Simulation summary

tetragonal ordered PbHf0.5Ti0.5O3 [#99] by GGA-PBE (remark: doubtful) => me* 1.03 m0
monoclinic Ta2ScYO8 [#8] by r²SCAN (remark: doubtful) => hole effective mass (harmonic mean over directions) 2.758 m0
CrB4 [Immm], +3% biaxial strain in the (010) plane by PET-OMAD-S (machine-learned potential) => E(ε) − E(0) 29.07 meV/atom, mean in-plane stress (negative in compression) 20.47 GPa
wurtzite GaN [P63mc] by GW (G0W0 from PBE) => calculated direct gap Eg,dir 2.911 eV [observed: band gap 3.39 eV (wurtzite, 298 K)]
orthorhombic Cd3PBi [#67], 0.5 GPa by PW91 => calculated Eg 0.00 eV
MoReS3Se [P3m1] by PBE+D3(BJ) => formation energy from the elements -0.61 eV per atom
monoclinic SnSi2O6 [#5] by HSE06@PBE => calculated direct gap Eg,dir 5.279 eV
alpha-LiAlO2 [R-3m] by r²SCAN => lowest optical-branch frequency at the BZ center (negative for an imaginary mode) 258.2 1/cm, mean clamped-ion dielectric constant 2.909
rhombohedral GaInO3 [#161], biaxial ε∥ = +1.5%, (0001) plane by MACE-MPA-0 (machine-learned potential) => volume per atom 11.6 Å^3/atom [observed: unstrained GaInO3 (P63/mmc): volume 11.42 Å³/atom (diffraction)]
zircon-type VTmO4 by PBE+U => a 7.120 Å, unit cell dimension c 6.303 Å [observed: a = 7, c = 6.2 Å (diffraction)]
tetragonal MgSnCd2O4 [#99] by LDA+U => volume per atom 13.7 Å^3/atom
LuAl3O6 [R3], +1.6% uniaxial strain along [1-100], other dimensions held by GGA-PBE (remark: doubtful) => hole effective mass (harmonic mean over directions) 2.443 m0